Simulation summary

At the r2SCAN level, trigonal gadolinium scandium indium nitride (GdSc₃In₂N₆) (P3m1) shows a net magnetic moment of 0.58 μB per atom.
At the MS-B86bl level, tetragonal GdIr₂Ga₂ intermetallic (I4/mmm) (+2% uniaxial strain along [001], other dimensions held) shows a net magnetic moment of 1.44 μB per atom.
At the PBEsol level, orthorhombic hafnium vanadium selenide (HfV₂Se₄) (Imma) shows a net magnetic moment of 0.00 μB per atom.
At the r2SCAN+rVV10 level, trigonal MnGe₂SeTe₂ (P3m1) (remark: not the ground state) shows a net magnetic moment of 0.83 μB per atom.
At the HSE12 level, YRhNi2 (C2/m) (remark: doubtful: it relaxed to a cell whose proportions differ from the given one's by over 8%) shows a net magnetic moment of 0.35 μB per atom.
At the LDA (VWN) level, tetragonal Co₄Zn intermetallic (I4/m) (at 12 GPa) shows a net magnetic moment of 1.12 μB per atom.
At the SCAN level, Co3SiAl2 (P4/mmm) shows a net magnetic moment of 0.26 μB per atom.
At the rMS-RPBEl level, tetragonal palladium nickel copper silicide (PdNiCuSi) (I4̄m2) (on the lattice of PdNiCuGa) shows a net magnetic moment of 0.00 μB per atom.
According to PBEsol, cubic lithium cobalt silicide (LiCo₂Si) (Fm3̄m) (on the lattice of LiRh2Si) has a net magnetic moment of 0.00 μB per atom.
According to r2SCAN, tetragonal CaFe₂Al₃ intermetallic (P4/mmm) has a net magnetic moment of 0.76 μB per atom.
According to HISS, cubic MnAl intermetallic (Pm3̄m) has a net magnetic moment of 1.89 μB per atom.
At the WC level, cubic ScNbFe₄ intermetallic (F4̄3m) shows a net magnetic moment of 0.99 μB per atom. When Sc0.5Nb0.5Fe2 (alloy, P63/mmc) is measured, the saturation moment per atom is 0.1433 μB (4 K, magnetometry).
According to LDA, trigonal V₃HfC₂N₂ (P3m1) (on the lattice of HfTa3C2N2) has a net magnetic moment of 0.12 μB per atom.
According to PBEsol, L12 AlNi₃ (+1.6% biaxial strain in the (001) plane, other dimensions held) has a net magnetic moment of 0.18 μB per atom. In experiments on unstrained AlNi3 (L12, Pm-3m), the saturation moment per atom is 0.0575 μB.
At the PBEsol level, rhombohedral Zr₂MnZn₃ intermetallic (R3̄m) shows a net magnetic moment of 0.00 μB per atom.
According to HSE03, orthorhombic manganese iron silicide (MnFe₂Si₃) (Cmmm) has a net magnetic moment of 1.16 μB per atom.
At the PBEsol+SOC level, tetragonal Fe₂IrAl₃ intermetallic (P4/mmm) shows a net magnetic moment of 0.18 μB per atom.
According to AM05, cubic RhCu₂ intermetallic (Fd3̄m) has a net magnetic moment of 0.17 μB per atom.
At the optB88-vdW level, orthorhombic ZrVCu intermetallic (Imma) (on the lattice of ZrVIr) shows a net magnetic moment of 0.15 μB per atom.
According to r2SCAN, rhombohedral PtNi intermetallic (R3̄m) (-1% biaxial strain in the (11-20) plane) has a net magnetic moment of 0.56 μB per atom. In the lab, unstrained PtNi (disordered, Fm-3m) shows a saturation moment per atom of 0.25 μB (disordered, vibrating sample magnetometer).
At the r2SCAN+rVV10 level, orthorhombic MoCo₂ intermetallic (Immm) (+2% biaxial strain in the (001) plane) shows a net magnetic moment of 0.84 μB per atom.
According to DD-PBE0, FrMnCl3 (P63/mmc) (remark: not the ground state) has a net magnetic moment of 1.00 μB per atom.
According to HSE06, trigonal barium nickel zinc bromide (BaNiZnBr₆) (P312) has a net magnetic moment of 0.22 μB per atom.
At the r2SCAN+rVV10 level, NbMoSe2Te2 (P3m1) (remark: doubtful: two programs disagree under rVV10) shows a net magnetic moment of 0.14 μB per atom.